DFT results

CaPd2Ge2 in I4/mmm, (100) surface, 6.4 Å film by GGA-PBEsol => surface energy γ 1.14 J/m²
orthorhombic HfPtSi in Pnma by GGA-PBE (remark: doubtful: it includes the strain energy of another functional's geometry) => formation enthalpy -1.07 eV per atom
monoclinic Zr2Ti2NbN5 (100) surface in C2/m, 18.2 Å thick film by GGA-PBE => mean nearest-neighbour (NN) spacing 2.114 angstrom, film thickness t from the outermost nuclear positions 16.84 angstrom, minimum nearest-neighbour distance 1.994 angstrom
marcasite-type ruthenium diarsenide in Pnnm by HSE06 => calculated bandgap 1.03 eV [experimental value: band gap 0.8 eV (powder, 300 K, optical reflectance)]
monoclinic Pb2P2S7 (001) surface in C2, 21.8 Å thick film by PW91 (remark: doubtful: it includes the strain energy of another functional's geometry) => surface energy γ 0.12 J/m²
GaN (gallium nitride), (10-10) face, 11.2 Å thick film by revPBE+D3(BJ) => E_vac − E_VBM 5.54 eV [experimental value: GaN (P63mc): ionisation energy 7.5 eV (p-type; sum of electron affinity and band gap)]
1T-titanium diselenide, 2D form, 3 monolayers by rev-vdW-DF2 => mean nearest-neighbour (NN) spacing 2.553 angstrom, thickness between the outermost atoms 15.24 angstrom, average layer spacing d_avg 6.066 angstrom
orthorhombic HgGeSe2 (100) surface in Pmn21, 7.8 Å thick film by GGA-PBE (remark: doubtful: it includes the strain energy of another functional's geometry) => surface energy γ 0.19 J/m²